1. Zr3Ti2Si3 in No. 193: the RPA on formation and cohesion (on r²SCAN's orbitals) cohesive energy by the RPA 5.90 eV per atom
2. As2S5 in No. 43: the RPA on formation and cohesion (on r²SCAN's orbitals) cohesive energy by the RPA 2.86 eV per atom, formation energy by the RPA -0.10 eV per atom [experimental value: As2S5 (amorphous): formation enthalpy = -146 kJ/mol (298.15 K)]
3. HfRh3 in Pm-3m: the RPA on formation and cohesion (on r²SCAN's orbitals) cohesive energy by the RPA 6.58 eV per atom, formation energy by the RPA -0.75 eV per atom
4. Sr(SCN)2 in No. 15: the RPA on formation and cohesion (on r²SCAN's orbitals) cohesive energy by the RPA 4.94 eV per atom, formation energy by the RPA -0.54 eV per atom
5. Si2N3H in No. 36: the RPA on formation and cohesion (on r²SCAN's orbitals) cohesive energy by the RPA 5.26 eV per atom, formation energy by the RPA -1.00 eV per atom
6. SrPd5 in P6/mmm: the RPA on formation and cohesion (on r²SCAN's orbitals) cohesive energy by the RPA 3.58 eV per atom, formation energy by the RPA -0.344 eV per atom
7. LiCl·H2O in Cmcm: the RPA on formation and cohesion (on r²SCAN's orbitals) cohesive energy by the RPA 3.41 eV per atom, formation energy by the RPA -1.47 eV per atom [experimental value: formation enthalpy = -1.477 eV/atom (powder, 298.15 K, National Bureau of Standards evaluation of thermochemical measurements)]
8. Cu2GaBSe4 in I-4: the RPA on formation and cohesion (on r²SCAN's orbitals) cohesive energy by the RPA 3.48 eV per atom, formation energy by the RPA -0.438 eV per atom
9. Ba2P2Se6 in No. 14: the RPA on formation and cohesion (on r²SCAN's orbitals) cohesive energy by the RPA 3.64 eV per atom, formation energy by the RPA -1.19 eV per atom
10. Ba3Ta4O12 in No. 229: the RPA on formation and cohesion (on r²SCAN's orbitals) cohesive energy by the RPA 6.68 eV per atom, formation energy by the RPA -3.15 eV per atom
11. NiBe4Al in No. 216: the RPA on formation and cohesion (on r²SCAN's orbitals) cohesive energy by the RPA 3.66 eV per atom, formation energy by the RPA -0.284 eV per atom
12. low-pressure Mg3BN3: the RPA on formation and cohesion (on r²SCAN's orbitals) cohesive energy by the RPA 4.44 eV per atom, formation energy by the RPA -1.01 eV per atom
13. MgHfCu4 in No. 216: the RPA on formation and cohesion (on r²SCAN's orbitals) cohesive energy by the RPA 3.57 eV per atom, formation energy by the RPA -0.12 eV per atom
14. Li2Pt in No. 191: the RPA on formation and cohesion (on r²SCAN's orbitals) cohesive energy by the RPA 3.33 eV per atom, formation energy by the RPA -0.51 eV per atom
15. Ca2NBr in R-3m: the RPA on formation and cohesion (on r²SCAN's orbitals) cohesive energy by the RPA 3.83 eV per atom, formation energy by the RPA -1.57 eV per atom
16. MgSn2O5 in No. 15: the RPA on formation and cohesion (on r²SCAN's orbitals) cohesive energy by the RPA 4.71 eV per atom
17. Al5C3N in No. 194: the RPA on formation and cohesion (on r²SCAN's orbitals) cohesive energy by the RPA 5.24 eV per atom, formation energy by the RPA -0.55 eV per atom
18. rocksalt SrS: the RPA on formation and cohesion (on r²SCAN's orbitals) cohesive energy by the RPA 4.61 eV per atom, formation energy by the RPA -2.48 eV per atom [experimental value: cohesive energy = 910 kJ/mol (heats of formation), formation enthalpy = -452.7 kJ/mol (cubic, 298 K)]
19. Cu2InAlSe4 in No. 82: the RPA on formation and cohesion (on r²SCAN's orbitals) cohesive energy by the RPA 3.42 eV per atom
20. Ca2InSbO6 in No. 146: the RPA on formation and cohesion (on r²SCAN's orbitals) cohesive energy by the RPA 4.73 eV per atom
21. SrNb4O6 in No. 123: the RPA on formation and cohesion (on r²SCAN's orbitals) cohesive energy by the RPA 6.58 eV per atom, formation energy by the RPA -2.566 eV per atom
22. Mg2B2O5 in P-1: the RPA on formation and cohesion (on r²SCAN's orbitals) cohesive energy by the RPA 5.82 eV per atom, formation energy by the RPA -2.91 eV per atom
23. As2Se5 in No. 43: the RPA on formation and cohesion (on r²SCAN's orbitals) cohesive energy by the RPA 2.56 eV per atom, formation energy by the RPA -0.06 eV per atom
24. ζ-Fe2N-type W2C: the RPA on formation and cohesion (on r²SCAN's orbitals) cohesive energy by the RPA 8.02 eV per atom, formation energy by the RPA -0.03 eV per atom [experimental value: W2C (P-3m1): formation enthalpy = -26.4 kJ/mol (298 K); W2C (hexagonal): cohesive energy = 8.44 eV per atom (atomization energy from thermochemical data at 298 K)]
25. Tl8Pb in No. 139: the RPA on formation and cohesion (on r²SCAN's orbitals) cohesive energy by the RPA 2.28 eV per atom, formation energy by the RPA 0.03 eV per atom
26. Co3Si in P63/mmc: the RPA on formation and cohesion (on r²SCAN's orbitals) cohesive energy by the RPA 4.43 eV per atom
27. ScTi2Al5 in No. 139: the RPA on formation and cohesion (on r²SCAN's orbitals) cohesive energy by the RPA 4.10 eV per atom
28. WC-type ZrTe: the RPA on formation and cohesion (on r²SCAN's orbitals) cohesive energy by the RPA 5.14 eV per atom
29. Sb2TeI in No. 166: the RPA on formation and cohesion (on r²SCAN's orbitals) cohesive energy by the RPA 2.37 eV per atom, formation energy by the RPA -0.149 eV per atom
30. Sr3ZnNb2O9 in No. 164: the RPA on formation and cohesion (on r²SCAN's orbitals) cohesive energy by the RPA 5.76 eV per atom, formation energy by the RPA -2.975 eV per atom
31. half-Heusler LiCaAs in F-43m: the RPA on formation and cohesion (on r²SCAN's orbitals) cohesive energy by the RPA 3.01 eV per atom
32. Sr2P2S6 in No. 14: the RPA on formation and cohesion (on r²SCAN's orbitals) cohesive energy by the RPA 3.94 eV per atom, formation energy by the RPA -1.33 eV per atom